{"formula": "AgFeC2O6", "sg": "R-3, rhombohedral", "case": "-1% uniaxial deformation along [0001]", "xc": "PET-OMat-S (machine-learned potential)", "remark": "not the ground state; without LO-TO splitting", "top zone-centre optical mode [cm^-1]": 1354}
{"formula": "NaCl-type stannous selenide", "xc": "LDA", "maximum zone-centre phonon frequency ω_max of the modelled cell [cm^-1]": 94.78}
{"formula": "Ga3Al4PAs6", "sg": "Cm, monoclinic", "xc": "WC", "electron effective mass m* [m0]": 0.08}
{"formula": "zinc blende Sn0.5Ge0.5", "case": "(001) plane strained biaxially by +1.5%", "xc": "PET-OMAD-S (machine-learned potential)", "volume [A^3/atom]": 28.9}
{"formula": "HfTiMo2", "sg": "P2/m", "case": "at 4.5 GPa", "xc": "GGA-PBEsol", "volume [A^3/atom]": 16.2}
{"formula": "Sr2RuO2S2", "sg": "Imm2", "case": "+1% biaxial strain in the (001) plane", "xc": "GGA-PBEsol", "theoretical band gap [eV]": 0.00}
{"formula": "CSi5", "sg": "P-6m2, hexagonal", "case": "(0001) plane strained biaxially by -0.5%", "xc": "revTPSS", "density of states N(E) averaged over approximately E_F ± 0.4 eV [states/eV per atom]": 0.137}
{"formula": "Ta6AuAg intermetallic", "sg": "Pm-3, cubic", "xc": "EAM (force field)", "B_0 [GPa]": 175}
{"formula": "lanthanum vanadium trioxide (LaVO3)", "sg": "R-3c, rhombohedral", "xc": "AM05", "net spin moment [Bohr magnetons per atom]": 0.40}
{"formula": "ordered Ta0.5Nb0.5P", "sg": "P-6m2, hexagonal", "xc": "GGA-PBEsol", "E_form [eV atom⁻¹]": -0.65}
{"formula": "HfMoSe4", "sg": "P2/m", "case": "on the lattice of HfVSe4", "xc": "GGA-PBE", "theoretical band gap [eV]": 0.00}
{"formula": "NbCu", "sg": "R-3m", "xc": "GGA-PBEsol", "density of states N(E) averaged over approximately E_F ± 0.2 eV [states/eV per atom]": 0.856, "average band velocity magnitude at E_F [10⁵ m/s]": 5.354}
{"formula": "CaAl2HfO6 (calcium aluminum hafnium oxide)", "sg": "Imm2, orthorhombic", "xc": "GGA-PBEsol", "volume [A^3/atom]": 10.0}
{"formula": "lead zirconate titanate 50/50 (Pb2ZrTiO6)", "sg": "P4mm, tetragonal", "xc": "GGA-PBEsol", "E_form [eV atom⁻¹]": -2.44}
{"formula": "CsCuCl2 (cesium copper chloride)", "sg": "Cmcm, orthorhombic", "xc": "GGA-PBE", "crystal density [g/cm^3]": 3.892, "mean nearest-neighbour (NN) spacing [Å]": 2.593, "cell length a [Å]": 4.146, "cell parameter along the b axis [Å]": 18.33, "unit-cell edge length c [Å]": 6.002, "avg. NN distance at the Cu site (5 neighbors) [Å]": 2.644}
{"formula": "D022 NbPd3", "sg": "I4/mmm", "xc": "GGA-PBE", "volume [A^3/atom]": 15.7, "experiment": "volume = 15.01 Å³/atom (diffraction)"}
{"formula": "In2ClBr", "sg": "P4/mmm", "xc": "MACE-MPA-0 (machine-learned potential)", "lowest zone-center optical phonon frequency (negative if imaginary) [cm^-1]": -42.71}
{"formula": "NaLiTaNbO6", "sg": "R3, rhombohedral", "case": "(11-20) plane strained biaxially by -3%", "xc": "GGA-PBE", "unit-cell edge length c [Å]": 13.53, "crystal density [g/cm^3]": 5.895, "mean nearest-neighbour (NN) spacing [Å]": 1.961, "min. Li–1NN distance [Å]": 2.124, "maximum first-shell Li–neighbour separation r_max [Å]": 2.353, "(11-20) out-of-plane strain [%]": 1.879}
{"formula": "ordered In0.5Ga0.5S", "sg": "R3m, rhombohedral", "case": "(0001) plane strained biaxially by +2%", "xc": "PBE+D3(BJ)", "remark": "without LO-TO splitting", "top zone-centre optical mode [cm^-1]": 311}
{"formula": "SnGeSi4", "sg": "P3m1", "case": "+1.5% uniaxial strain along [1-100]", "xc": "GFN1-xTB (tight binding)", "lowest zone-center optical phonon frequency (negative if imaginary) [cm^-1]": 42.69}
{"formula": "Y4NiSn8", "sg": "Pmm2", "xc": "GGA-PBE", "volume [A^3/atom]": 25.2}
{"formula": "rock-salt ScSe", "sg": "Fm-3m", "case": "+1.6% uniaxial strain along [111]", "xc": "MACE-MPA-0 (machine-learned potential)", "remark": "without LO-TO splitting", "top zone-centre optical mode [cm^-1]": 192}
{"formula": "ordered Mg0.5Zn0.5O", "sg": "P3m1, trigonal", "xc": "GGA-PBEsol", "volume [A^3/atom]": 11.8}
{"formula": "rutile niobium(IV) oxide", "sg": "P42/mnm, tetragonal", "case": "under an applied pressure of 4 GPa", "xc": "WC", "density of states N(E) averaged over approximately E_F ± 0.2 eV [states/eV per atom]": 0.497}